Simulation summary

| Formula | Symmetry | Case | Theory | Remark | Highest zone-center phonon [cm⁻¹] | measured |
|---|---|---|---|---|---|---|
| O3 Sn1 Zr1 | R3m | +1% biaxial strain in the (0001) plane, other dimensions held | r2SCAN | without LO-TO splitting | 563 | - |
| Al1 Ga1 O3 | - | freestanding sheet | PBE | without LO-TO splitting | 801 | - |
| Al1 Ga5 Se6 | - | freestanding sheet, -1.5% biaxial strain in its plane | PET-MAD-S 1.6+D3(BJ) (machine-learned potential) | without LO-TO splitting | 396 | - |
| Co5 Ni2 Pt3 | P2/m | - | MACE-MPA-0 (machine-learned potential) | without LO-TO splitting | 243 | - |
| Ti3CN2 | Immm | - | PBEsol | without LO-TO splitting | 660 | - |
| C | Fd-3m | +2% biaxial strain in the (001) plane, other dimensions held | AIREBO (force field) | without LO-TO splitting | 1577 | unstrained C (diamond, Fd-3m): highest zone-centre phonon = 1332.3 cm⁻¹ (Raman) |
| Ge1 Hf1 O8 Si2 | C2 | - | SevenNet-0 (machine-learned potential) | without LO-TO splitting | 1101 | - |
| Al2AsSb | P-4m2 | - | PBE | without LO-TO splitting | 348 | - |
| KZnP | P63/mmc | +1% biaxial strain in the (0001) plane | PBE+D4 | without LO-TO splitting | 324 | - |
| VTiSi | F-43m | - | PBEsol | without LO-TO splitting | 324 | - |
| ordered In₀.₅Al₀.₅P₀.₅As₀.₅ | P3m1 | - | PBEsol | without LO-TO splitting | 407 | - |
| ordered HgSe₀.₅Te₀.₅ | P3m1 | on the lattice of Cd2SeTe | PBE | without LO-TO splitting | 154 | - |
| Cd2 Mg1 Se1 Te2 | Cm | - | MACE-MPA-0+D3(BJ) (machine-learned potential) | without LO-TO splitting | 276 | - |
| Nb1 Ni1 Si1 | F4̄3m | - | MACE-MPA-0 (machine-learned potential) | without LO-TO splitting | 296 | - |
| ordered Hf₀.₅Zr₀.₅GeO₄ | Pmmm | - | PBE | without LO-TO splitting | 839 | - |
| RuNiCo | Imm2 | - | PET-OMat-S (machine-learned potential) | without LO-TO splitting | 266 | - |
| Al3 As1 P2 | I4̄m2 | - | GFN1-xTB (tight binding) | without LO-TO splitting | 405 | - |
| Ag1 O6 Ti2 Y1 | Pmn2₁ | - | SevenNet-0 (machine-learned potential) | without LO-TO splitting | 738 | - |
| tin triphosphide | R3̄m | +3% uniaxial strain along [0001] | PBE | without LO-TO splitting | 397 | - |
| In5AlP6 | P-4m2 | - | MACE-MPA-0 (machine-learned potential) | without LO-TO splitting | 386 | - |
| Ga5 In1 P6 | R3 | - | SevenNet-0 (machine-learned potential) | without LO-TO splitting | 338 | - |
| CsO | Immm | - | LDA | without LO-TO splitting | 856 | highest zone-centre phonon = 742 cm⁻¹ (by Raman scattering) |
| Bi1 Ga1 In2 O6 | R3 | - | vdW-DF | without LO-TO splitting | 565 | - |
| I1 Mg1 Sc1 Te2 | I4̄m2 | - | PET-MAD-S 1.6+D3(BJ) (machine-learned potential) | without LO-TO splitting | 282 | - |
| hafnium(IV) oxide | P4₂/nmc | +2.25% biaxial strain in the (001) plane | PBE | without LO-TO splitting | 619 | unstrained HfO2 (monoclinic, P21/c): highest zone-centre phonon = 774 cm⁻¹ (highest Raman-active mode, Raman spectroscopy) |
| Au1 In1 N2 | R3̄m | - | PET-MAD-S 1.6 (machine-learned potential) | without LO-TO splitting | 377 | - |
| GeTiSe4 | Cmmm | - | PBE | without LO-TO splitting | 248 | - |
| ordered TaGe₀.₅Sn₀.₅ | P3m1 | - | PET-MAD-S 1.6 (machine-learned potential) | without LO-TO splitting | 227 | - |
| C1 O4 Sn1 | C2 | - | MACE-MPA-0+D3(BJ) (machine-learned potential) | without LO-TO splitting | 1587 | - |
| ordered Hf₀.₅Ti₀.₅SSe | C2 | - | PBEsol | without LO-TO splitting | 407 | - |
| Al1 O4 Sc1 Zn1 | R3m | - | PBEsol | without LO-TO splitting | 777 | - |
| magnesium monoxide | P6₃/mmc | - | PBEsol | without LO-TO splitting | 671 | MgO (rocksalt, Fm-3m): highest zone-centre phonon = 396 cm⁻¹ (single crystal, 300 K, infrared spectroscopic ellipsometry) |